Simulation summary

Task: estimate the r2SCAN+U result for hexagonal BaNiO2 (P6/mmm).
Answer: V/N 15.5 A^3/atom
Measurements on BaNiO2 (Cmcm) find a volume of 15.58 Å³/atom (diffraction).

Task: estimate the DFT-r2SCAN result for AgGaI4 (I-4).
Answer: V/N 41.3 A^3/atom